| Compound | Symmetry | Case | lab value | Method | Result |
|---|---|---|---|---|---|
| titanium ditelluride | No. 227 | - | TiTe2 (1T, CdI2-type trigonal, P-3m1): bulk modulus 28.6 GPa (powder, high-pressure synchrotron XRD) | PBEsol | bulk modulus K 44 GPa |
| HgGaBr$_4$ | No. 2 | P = 3 GPa | - | HSE06+D3(BJ) | calculated minimum direct band gap 3.414 eV |
| LaCo$_2$As$_2$ | No. 69 | - | - | HSE12s | density of states within about 0.4 eV of the Fermi energy 0.281 states/eV per atom; spin polarization P close to the Fermi level 5.28 %; largest local magnetic moment (spin contribution) 2.025 μ_B |
| InGa3P4 | Pm | at 6 GPa | - | PET-OMat-S (machine-learned potential) | average volume per atom 20.7 Å3/atom |
| Ga$_3$P$_2$As | No. 156 | (0001) plane strained biaxially by -1.5% | - | WC | calculated band gap 1.11 eV |
| TiSiC$_2$ | No. 115 | ε_[001] = -2%, uniaxial | - | PBEsol on HSE06 bands with spin–orbit coupling | directionally averaged electron mobility at 300 K 50.68 cm² V⁻¹ s⁻¹; electron mobility parallel to the applied stress at 300 K 19.10 cm² V⁻¹ s⁻¹; mean electron mobility transverse to the applied stress at 300 K 66.47 cm² V⁻¹ s⁻¹; μ$_h$ (300 K, directional average) 229.6 cm² V⁻¹ s⁻¹; hole mobility parallel to the applied stress at 300 K 304.2 cm² V⁻¹ s⁻¹; average μ$_h$ normal to the stress axis at 300 K 192.3 cm² V⁻¹ s⁻¹ |
| KNaTeBr$_6$ | No. 149 | ε_[11$\bar{2}$0] = +0.5%, uniaxial | - | B3PW91 | calculated band gap 3.70 eV |
| Hf$_3$C | No. 71 | - | - | PBEsol | density of states within about 0.4 eV of the Fermi energy 0.757 states/eV per atom; highest Gamma-point phonon wavenumber of the calculated cell 616.0 1/cm |